With DFT-r2SCAN, we obtain for NbO4Ti (I-4m2) a net spin moment of 0.1 Bohr magnetons per atom.

Calculations on Fe2Pd3Pt3 (P4mm) (+0.8% biaxial strain parallel to (001)) with DFT-PBEsol yield a net spin moment of 1.1 Bohr magnetons per atom.

Calculations on O4TiV (P-421m) (+1.5% biaxial strain parallel to (001)) with DFT (LDA) yield a net spin moment of 0.2 Bohr magnetons per atom.

With DFT-PBEsol, we obtain for As2CoLi2Mn (P-4m2) (under biaxial strain of +2.4% in the (001) plane, other dimensions fixed) (remark: doubtful) a net spin moment of 0.2 Bohr magnetons per atom.

With PBE+U, we obtain for TlNiVO4 (Pnma) a net spin moment of 0.0 Bohr magnetons per atom.

With DFT (LDA), we obtain for FeMo2 (P-3m1) (P-3m1 chemical order, 42% hetero-pairs) a net spin moment of 0.6 Bohr magnetons per atom.

With DFT (LDA), we obtain for HfSe6SnV (P3m1) (lattice parameters set to VSnPtSe6 values) a net spin moment of 0.1 Bohr magnetons per atom.

Calculations on CoFeNi (P2/m) (under uniaxial strain of -0.8% in the [001] direction) with DFT-PBEsol yield a net spin moment of 1.6 Bohr magnetons per atom. When unstrained Fe0.3333Co0.3333Ni0.3333 (alloy, Fm-3m) is measured, the saturation moment per atom is 1.7 μB (5 K, SQUID magnetometry).

With DFT-r2SCAN, we obtain for O8VWZr2 (Cmmm) (-1.5% biaxial strain parallel to (001)) a net spin moment of 0.2 Bohr magnetons per atom.

With DFT-PBE, we obtain for nickel (Ni) (Fm-3m) a net spin moment of 0.7 Bohr magnetons per atom. Experimentally, Ni (Fm-3m) has a saturation moment per atom of 0.61 μB (fcc).

Calculations on LaSnRuTiO6 (F-43m) with AM05 yield a net spin moment of 0.1 Bohr magnetons per atom.

Calculations on Cr3KO8 (C2/m) (uniaxially strained by +2% along [001], zero transverse strain) with DFT-PBE yield a net spin moment of 0.2 Bohr magnetons per atom.

Calculations on Na2CrFeF6 (C2/m) with DFT-PBEsol yield a net spin moment of 0.8 Bohr magnetons per atom.

With DFT-r2SCAN, we obtain for Co4Na2O7Zn2 (P42nm) a net spin moment of 0.0 Bohr magnetons per atom.

With DFT (LDA), we obtain for MnNNi3 (P4/mmm) a net spin moment of 0.8 Bohr magnetons per atom.

With PBE+U, we obtain for Gd3NbSb5 (P63/mcm) a net spin moment of 0.8 Bohr magnetons per atom.

With DFT-r2SCAN, we obtain for K8Cu3Co2O10 (Cm) a net spin moment of 0.3 Bohr magnetons per atom.

Calculations on Co4Si4VZr (C2/m) with DFT-PBEsol yield a net spin moment of 0.0 Bohr magnetons per atom.

With RPBE, we obtain for MnS2Zn (Cm) (under biaxial strain of +1% in the (001) plane, other dimensions fixed) a net spin moment of 0.0 Bohr magnetons per atom.

Calculations on isoferroplatinum (FePt3) with SCAN (remark: not the ground state) yield a net spin moment of 1.2 Bohr magnetons per atom. Experiment gives FePt3 (disordered fcc, Fm-3m) a saturation moment per atom of 1 μB (disordered by cold working, low temperature).

With DFT-PBE, we obtain for cubic perovskite thallium manganese fluoride (under uniaxial strain of +1.5% in the [001] direction) a net spin moment of 0.0 Bohr magnetons per atom.

Calculations on Sr3Co2O5Cl2 (I4/mmm) with DFT (LDA) (remark: doubtful) yield a net spin moment of 0.3 Bohr magnetons per atom.

Calculations on iron metagermanate (FeGeO3) (C2/c) (+1.5% biaxial strain parallel to (001)) with DFT-PBE yield a net spin moment of 0.8 Bohr magnetons per atom.

With DFT-PBE, we obtain for Heusler MnNi2Sb (Fm-3m) a net spin moment of 1.0 Bohr magnetons per atom. In experiments on it, the saturation moment per atom is 0.88 μB (L2_1).

Calculations on Co8NbTa2Ti (R3m) (under uniaxial strain of -0.8% in the [0001] direction) with r²SCAN+rVV10 yield a net spin moment of 0.9 Bohr magnetons per atom.

With PBE+U, we obtain for Ba2CoO3 (C2/c) a net spin moment of 0.0 Bohr magnetons per atom.

Calculations on HfVO4 (Cmmm) (-1.5% uniaxial strain along [001], other dimensions held) with DFT-PBE yield a net spin moment of 0.2 Bohr magnetons per atom.

With DFT-r2SCAN, we obtain for Co2Cu2Al (Imm2) a net spin moment of 0.6 Bohr magnetons per atom.

Calculations on BaBiCrS6Sr (F-43m) with LDA+U yield a net spin moment of 0.3 Bohr magnetons per atom.

Calculations on KLi7Mn2O6 (C2/m) with PBE+U yield a net spin moment of 0.0 Bohr magnetons per atom.

Calculations on a 2D sheet of chromium thiophosphate (CrPS4) with r²SCAN+rVV10 yield a net spin moment of 0.5 Bohr magnetons per atom.

With DFT-r2SCAN, we obtain for Ba4ZrMn3O12 (R-3m) a net spin moment of 0.1 Bohr magnetons per atom.